When Ti3V [Immm] (no spin) is calculated with r2SCAN, the atomic volume is 16.2 Å³ per atom.
We ran r2SCAN+rVV10 on orthorhombic strontium bismuth selenide Sr2Bi2Se5 [#62] and found that its atomic volume is 29.3 Å³ per atom.
We ran r2SCAN on cubic Rh-Sn compound Rh3Sn [#221] (non-spin-polarized) and found that its atomic volume is 15.1 Å³ per atom.
We ran r2SCAN on GaAl53N54 [R3] and found that its atomic volume is 10.4 Å³ per atom.
We ran r2SCAN on orthorhombic hafnium titanium tin oxide HfTi7Sn16O32 [#23] and found that its atomic volume is 15.6 Å³ per atom.
In the lab, Ni (Fm-3m) shows a volume of 10.94 Å³/atom (293 K, diffraction). When cubic Ni [#225] (non-spin-polarized) is calculated with r2SCAN, the atomic volume is 10.4 Å³ per atom.
When tetragonal Cd3Te2Se [#119] is calculated with r2SCAN+rVV10, the atomic volume is 32.4 Å³ per atom.
We ran r2SCANh on orthorhombic strontium scandium tin oxide Sr23ScSn4O32 [#65] and found that its atomic volume is 17.1 Å³ per atom.
We ran r2SCAN on cubic Hf4BC3 [#221] (non-spin-polarized) and found that its atomic volume is 12.8 Å³ per atom.
When hexagonal La-Pd-Pt compound LaPd2Pt3 [#191] is calculated with revTPSS, the atomic volume is 18.1 Å³ per atom.
When triclinic TlPbCuAs2S5 [#2] is calculated with r2SCAN, the atomic volume is 24.2 Å³ per atom.
We ran r2SCAN on tetragonal tantalum nitride Ta2N [#129] and found that its atomic volume is 13.1 Å³ per atom.
When LiSmS2 [I41/amd] is calculated with r2SCAN, the atomic volume is 21.8 Å³ per atom.
We ran r2SCAN on triclinic Sc-Fe-Pt compound ScFe15Pt40 [#1] and found that its atomic volume is 14.8 Å³ per atom.
We ran r2SCAN on cubic manganese antimonide MnSb3 [#204] and found that its atomic volume is 25.6 Å³ per atom.
We ran r2SCAN on rhombohedral TlBO3 [#167] and found that its atomic volume is 11.5 Å³ per atom.
When hexagonal Cr47C48P [#189] (non-spin-polarized) is calculated with r2SCAN, the atomic volume is 8.2 Å³ per atom.
We ran HSE06+D3 on tetragonal cadmium zinc tin arsenide CdZnSn2As4 [#82] and found that its atomic volume is 25.7 Å³ per atom.
When Cu2O (Pn-3m) is measured, the volume is 12.97 Å³/atom (diffraction). We ran r2SCAN on tetragonal copper oxide Cu2O [#136] and found that its atomic volume is 11.3 Å³ per atom.
We ran r2SCAN on tetragonal Ca-Zn compound CaZn12 [#139] (non-spin-polarized) and found that its atomic volume is 15.4 Å³ per atom.
Measurements on Sr2VO4 (I4/mmm) find a volume of 13.22 Å³/atom (diffraction). When layered perovskite Sr2VO4 is calculated with r2SCAN, the atomic volume is 13.1 Å³ per atom.
When monoclinic Sc3SbSe2 [#15] is calculated with PBEsol, the atomic volume is 21.2 Å³ per atom.
When cubic calcium indium oxide CaIn2O4 [#227] is calculated with r2SCANh, the atomic volume is 14.2 Å³ per atom.
When orthorhombic yttrium hafnium oxide Y2HfO5 [#63] is calculated with HSE06, the atomic volume is 15.4 Å³ per atom.
We ran r2SCAN on orthorhombic Os-Pt compound Os2Pt [#63] and found that its atomic volume is 14.5 Å³ per atom.
When orthorhombic yttrium molybdenum platinum phosphide Y15MoPt16P16 [#42] (non-spin-polarized) is calculated with r2SCAN, the atomic volume is 18.7 Å³ per atom.
When hexagonal Hf-Ir-Sn compound HfIrSn [#189] is calculated with r2SCAN, the atomic volume is 19.0 Å³ per atom.
When orthorhombic magnesium indium tungsten oxide MgIn11W12O48 [#38] is calculated with r2SCAN+U, the atomic volume is 12.1 Å³ per atom.
When tetragonal Ag2HgSiSe4 [#121] is calculated with r2SCAN+rVV10, the atomic volume is 25.4 Å³ per atom.
When monoclinic barium bismuth gallium oxide Ba2BiGa11O20 [#8] is calculated with r2SCAN, the atomic volume is 13.2 Å³ per atom.
When monoclinic Zr2ON2 [#12] is calculated with HSE06, the atomic volume is 12.0 Å³ per atom.
We ran r2SCAN on OsPdSb6 [Pn-3] and found that its atomic volume is 25.8 Å³ per atom.